At the WC level, Lu (space group #194) shows a density of states N(E) averaged over approximately E_F ± 0.2 eV of 1.560 states/eV per atom and a mean magnitude of the group velocity on the Fermi surface of 3.411 10⁵ m/s. According to optB88-vdW, InAl2N3 (space group #119) (-4.5% (001) biaxial strain, out-of-plane dimension fixed) has a total energy per atom referenced to zero strain of 64.62 meV atom⁻¹ and an average in-plane normal stress (+ tensile, − compressive) of -20.53 GPa. According to PET-OMAD-S (machine-learned potential), MgAgBi (space group #216) has an isotropic shear modulus μ (Hill approximation) of 14.47 GPa, an E_Hill of 39.79 GPa, a C11 of 63.25 GPa, a C12 of 47.81 GPa, a C44 of 22.02 GPa and a highest Γ-point phonon frequency of the simulation cell of 170.2 cm-1. As measured, Zn (P63/mmc) has a resistivity of 5.9 μΩ cm (298 K). According to r²SCAN, hexagonal close-packed Zn has an electron-phonon resistivity at 300 K of 6.2 μΩ·cm. According to GGA-PBEsol, InTiAlP3 (space group #156) has a heat of formation of -0.33 eV atom⁻¹. According to PET-OMAD-S (machine-learned potential), HgCdTe2 (space group P-4m2) has a lowest zone-center optical phonon frequency (negative if imaginary) of 16.91 cm-1. In the lab, ScB2 (P6/mmm) shows a volume of 10.08 Å³/atom (diffraction). According to GGA-PBEsol, AlB2-type ScB2 has a mean atomic volume of 9.8 Å³ per atom. According to PET-OMat-S (machine-learned potential), TiNbCN (space group #109) has a heat of formation of -1.07 eV atom⁻¹. According to r²SCAN, PtAl4 (space group #139) has a B_0 of 119 GPa. At the GGA-PBEsol level, AlBN2 (space group #156) shows a Debye temperature from elastic constants of 1070 K. At the GGA-PBE level, Cu shows a density of states N(E) averaged over approximately E_F ± 0.4 eV of 0.338 states/eV per atom. At the GGA-PBEsol level, AgCu2Sb (space group #187) (using the InCu2Sb cell parameters) shows a density of states N(E) averaged over approximately E_F ± 0.2 eV of 0.482 states/eV per atom, a mean magnitude of the group velocity on the Fermi surface of 8.177 10⁵ m/s, a direction-averaged ω_p of 7.312 eV, an unscreened plasma energy in the basal plane of 7.275 eV, a c-axis Drude plasma frequency of 7.384 eV and a (ρλ)_avg over directions of 8.272 10⁻¹⁶ Ω m².